{"formula": "LiNbO3-type LiTaO3", "case": "Fe at the Li position, 1 out of 8", "xc": "TM", "remark": "doubtful", "calculated largest eigenvalue gap in the neighborhood of the Fermi level [eV]": 1.078, "lab value": "undoped LiTaO3 (R3c): band gap = 4.5 eV (UV absorption edge)"}
{"formula": "Ba2CuF6", "sg": "No. 64", "case": "neutral F vacancy (3-fold site), calculated in a cell of 36 atoms", "xc": "r2SCAN+rVV10", "total magnetic moment per cell [Bohr magnetons]": 3, "largest on-site spin moment [Bohr magnetons]": 0.696}